DFT results

ordered Zr0.25Hf0.75Si2 in Cm by r2SCAN (remark: doubtful: it includes the strain energy of another functional's geometry) => formation energy from the elements -0.58 eV per atom
hafnium ditelluride in P-3m1 by PBE (remark: doubtful) => mean Fermi velocity ⟨vF⟩ 5.100 10⁵ m/s
AlFeBi2O6 in P4/mmm by PBE => net magnetic moment μ 0.25 Bohr magnetons per atom
Rb2SnGeI6 in P4/mmm by HSE06 => calculated minimum vertical band gap 0.175 eV
Ta8C5 in R-3m by LDA => DOS within ~0.4 eV of EF 0.431 states/eV per atom
Ir4GeSi3 in Pm by PBE => V/N 14.8 Å^3/atom
ordered PbS0.125Se0.5Te0.375 in Pm by r2SCAN+rVV10 (remark: doubtful) => harmonic mean of the directional hole effective masses 0.149 m0
Al3PAsSb in P3m1 by LAK => formation energy from the elements -0.45 eV per atom
PbTl4Te3 in I4/mcm by rSCAN (remark: doubtful: it includes the strain energy of another functional's geometry) => formation energy from the elements -0.40 eV per atom
Mn2GeB in Pmn21 by MACE-MPA-0 (machine-learned potential) => V/N 11.2 Å^3/atom
Sc2HgS4 in P-42m by PBEsol => calculated energy gap 1.37 eV
HfGa2SrO6 in R32 by LDA => calculated energy gap 3.26 eV
NiHgNaF6 in P-31c by PBE+U => net magnetic moment μ 0.00 Bohr magnetons per atom
wurtzite Si0.5Ge0.5 in P63mc by PBE => modulus of rigidity (Hill average) 55.03 GPa, isotropic Young's modulus in the Voigt–Reuss–Hill (VRH) scheme 132.6 GPa, ΔE (vs. Pmm2 phase) 16.61 meV atom⁻¹
AgIn2 in I4/mmm by WC => DOS within ~0.2 eV of EF 0.368 states/eV per atom, mean Fermi velocity ⟨vF⟩ 12.19 10⁵ m/s
Ga2AlIn3P6 in P31m by PET-OMat-S (machine-learned potential) => formation energy from the elements -0.33 eV per atom
Al3ScC3 in P63/mmc, ε_biax = +0.75% in the (0001) plane by PET-OMAD-S (machine-learned potential) => minimum optical phonon frequency ω_min at the Γ point (imaginary modes negative) 74.92 1/cm
BiRbF4 in R-3m, fixed KBiF4 cell by LDA => calculated energy gap 4.57 eV
BiLiTl2Cl6 in P4/mmm by PBE => minimum optical phonon frequency ω_min at the Γ point (imaginary modes negative) -39.62 1/cm
VCoSe4 in Cmmm by TPSS (remark: doubtful: it includes the strain energy of another functional's geometry) => formation energy from the elements -0.29 eV per atom
Zn3Hg3S5Se in P3m1 by PET-OMat-S (machine-learned potential) => modulus of rigidity (Hill average) 22.35 GPa, isotropic Young's modulus in the Voigt–Reuss–Hill (VRH) scheme 59.06 GPa, elastic modulus C11 81.62 GPa, elastic modulus C12 41.39 GPa, elastic modulus C13 36.21 GPa, elastic modulus C33 106.5 GPa
Ge2N2O in Cmc21, ε_biax = +0.8% in the (001) plane by PBE => V/N 14.6 Å^3/atom; vs experiment: unstrained Ge2N2O (Cmc21): volume 13.68 Å³/atom (diffraction)
Mg2SrSb2 in P-3m1 by PBEsol => V/N 29.7 Å^3/atom; vs experiment: volume 29.96 Å³/atom (diffraction)
InBCO, two-dimensional crystal by PW91 (remark: doubtful) => ionization potential (IP) 7.35 eV
CoMnOS in Cm, [010] axis strained uniaxially by -2% by PBE+D2 => maximum site-projected spin moment 3.589 μ_B
ordered Hf0.5Zr0.5O2 in P-4m2, [001] axis strained uniaxially by -0.8% by SevenNet-l3i5 (machine-learned potential) => V/N 11.4 Å^3/atom
ordered HfSe0.5Te1.5 in P3m1, fixed Mo2SeTe3 cell by PBE+D3(BJ) => average nearest-neighbor distance 2.764 Å, Hf-site bond length averaged over the 6 nearest neighbours 2.788 Å
ZrZn2In in P4/mmm by PBEsol => DOS within ~0.2 eV of EF 0.343 states/eV per atom, mean Fermi velocity ⟨vF⟩ 6.115 10⁵ m/s, modulus of rigidity (Hill average) 64.87 GPa, isotropic Young's modulus in the Voigt–Reuss–Hill (VRH) scheme 161.3 GPa, elastic modulus C11 182.0 GPa, elastic modulus C12 71.58 GPa
CdBeSeTe in P3m1 by PBE0@PBE => calculated minimum vertical band gap 2.811 eV
SnMgO2 in Imma by PBE+D3(BJ) => harmonic mean of the directional hole effective masses 0.460 m0
PtCuSn2 in P-3m1, +1.6% biaxial strain in the (0001) plane by PBE => DOS within ~0.2 eV of EF 0.407 states/eV per atom, mean Fermi velocity ⟨vF⟩ 8.434 10⁵ m/s
Cu2PbGeS4 in I-4, +2.4% biaxial strain in the (001) plane by PBEsol => V/N 21.4 Å^3/atom